DFT results

tetragonal VCa4O5 (#87) by r²SCAN+U -> bulk modulus 126 GPa
rhombohedral V3C2 (#167), isolated Cu solute atom by r²SCAN -> solution energy of Cu 2.61 eV, enthalpy of solution of Cu at saturation 2.61 eV, volume change per Cu solute atom 0.5 Å³, heat of solution at saturation minus that from the element 0.00 eV
orthorhombic Sn5HgAu2Ni12 (#42), (010) surface by r²SCAN -> DFT-r2SCAN adsorption energy of atomic oxygen 2.43 eV, ΔE_ads(OOH) at the r²SCAN level 4.17 eV, E_ads(O) − E_ads(OOH) (r²SCAN) -1.74 eV
orthorhombic TaLa3O7 (#62) by HSE06 -> formation energy from the elements -3.49 eV atom⁻¹
monoclinic TaTi5ZrGdBa8O24 (#8) by r²SCAN (remark: the magnetic order is undecided) -> largest atomic magnetic moment 6.81 μB, magnetization 0.15 T, FM stabilisation energy against the most favourable competing order 0.0 meV per magnetic atom
orthorhombic InLiF4 (#60) by HSE06 -> theoretical E_g^dir 6.69 eV, bandgap calculated with spin–orbit coupling (SOC) 6.69 eV
hexagonal SrLiAs (#194) by r²SCAN -> bulk modulus 43 GPa
trigonal ordered K0.25Li0.75NbO2 (#164) by r²SCAN -> dominant facet family's share of the equilibrium crystal shape (ECS) area 64 %, elongation of the equilibrium morphology 1, formation energy of a 5-nanometer particle -2.433 eV atom⁻¹
trigonal TiLi2N2 (#164), (0001) surface by r²SCAN -> IP 2.07 eV
cubic CuNi3N (#221) by r²SCAN -> mass density 8.31 g cm⁻³, ΔE vs. competing phases -13 meV atom⁻¹, crystal binding energy relative to isolated atoms 4.53 eV atom⁻¹, N(E_F) 0.63 per eV per atom
tetragonal ZnRh2Te (#129) by r²SCAN -> bulk modulus 40 GPa
CuSe (P63mc) by r²SCAN -> formation energy from the elements -0.18 eV atom⁻¹; vs observed: CuSe (α, P63/mmc): formation enthalpy = -39.5 kJ/mol (298.15 K, direct synthesis calorimetry)
orthorhombic Cu5KSi3 (#63), (021) surface by GGA-PBEsol -> surface energy per unit area 1.04 J/m2
tetragonal WTa8 (#139) by r²SCAN+rVV10 -> theoretical band-gap energy 0.00 eV
CeTiO4 (I41/a) by r²SCAN+U -> mass density 5.67 g cm⁻³, ΔE vs. competing phases 53 meV atom⁻¹
orthorhombic Sr3GeO (#62) by r²SCAN -> volume 25.8 Å³/atom; vs observed: volume = 25.73 Å³/atom (diffraction)